How well do first-principles methods describe CeFeGe3 (I4mm)?

Band gap: calculated: GGA-PBE 0.00 eV; SCAN+rVV10 0.00 eV; r²SCAN 0.00 eV; LDA (VWN) 0.00 eV; rev-vdW-DF2 0.00 eV; HSE 0.00 eV; r2SCAN+rVV10 0.00 eV; rSCAN 0.00 eV; LDA 0.00 eV; WC 0.00 eV; EV93 0.00 eV; GGA-PBEsol 0.00 eV | experiment: 0 eV (a metal, no gap)
Lattice constant a: calculated: r²SCAN 4.261 Å | experiment: 4.332 Å (BaNiSn3 type); 4.337 Å (BaNiSn3 type)
Lattice constant c: calculated: r²SCAN 9.888 Å | experiment: 9.954 Å (single crystal, 300 K, single-crystal X-ray diffraction); 9.955 Å